Calculated properties

With r²SCAN+rVV10, we obtain for rhombohedral PbZrO$_3$ [No. 161] a formation energy of -2.76 eV per atom. With DFT (r2SCAN), we obtain for MnNiAs [No. 36] a formation energy of -0.37 eV per atom. Calculations on CrHf2O6 [P42/mnm] with DFT-PBE yield a formation energy of -2.83 eV per atom. With DFT (r2SCAN), we obtain for Ta$_4$SiO$_{12}$ [No. 82] a formation energy of -3.08 eV per atom. With hybrid DFT (HSE06), we obtain for MgCAs2 [I-42d] a formation energy of 0.34 eV per atom. With DFT (r2SCAN), we obtain for Cs$_3$OCl [No. 63] a formation energy of -1.56 eV per atom. Calculations on La$_4$Al$_5$Si$_3$H$_4$ [No. 25] with DFT (r2SCAN) yield a formation energy of -0.56 eV per atom. Calculations on OsTa$_4$VO$_3$ [No. 38] with DFT-PBE yield a formation energy of -1.36 eV per atom. With DFT (r2SCAN), we obtain for Li$_2$PdH$_2$ [No. 139] a formation energy of -0.47 eV per atom. With DFT (r2SCAN), we obtain for Li$_2$ZrV$_2$O$_5$ [No. 2] a formation energy of -2.69 eV per atom. Calculations on Gd$_2$Fe$_2$Br [No. 194] with r²SCAN+rVV10 yield a formation energy of -0.58 eV per atom. With DFT (r2SCAN), we obtain for LaSb$_5$O$_{12}$ [No. 166] a formation energy of -1.88 eV per atom. Calculations on ZnNiF$_6$ [No. 148] with DFT (r2SCAN) yield a formation energy of -2.05 eV per atom. With DFT-PBEsol, we obtain for Ti5AgSb3 [P63/mcm] a formation energy of -0.49 eV per atom. With DFT (r2SCAN), we obtain for LiTiAl2 [I4/mmm] a formation energy of -0.14 eV per atom. With DFT (r2SCAN), we obtain for WOs [Pm-3m] (no spin) a formation energy of 0.45 eV per atom. Calculations on orthoferrite EuFeO3 [Pnma] with r²SCAN+U yield a formation energy of -2.51 eV per atom. Experimentally, it has a formation enthalpy of -1281 kJ/mol (compiled experimental thermochemistry). With r²SCAN+rVV10, we obtain for NbNBr [R-3m] a formation energy of -1.18 eV per atom. With DFT (r2SCAN), we obtain for Lu$_4$Rh$_7$As$_6$ [No. 229] a formation energy of -1.06 eV per atom. Calculations on CrIr [No. 194] with DFT (r2SCAN) yield a formation energy of -0.16 eV per atom. Calculations on Ta$_2$Nb$_2$BeB$_3$ [No. 25] with DFT (r2SCAN) yield a formation energy of -0.74 eV per atom. With r²SCAN+rVV10, we obtain for PtGe2I6 [Fdd2] a formation energy of -0.09 eV per atom. With r²SCAN+rVV10, we obtain for CaRuCuAs$_2$ [No. 129] a formation energy of -0.63 eV per atom. Calculations on SnGeSeS [P63mc] with r²SCAN+rVV10 yield a formation energy of -0.28 eV per atom.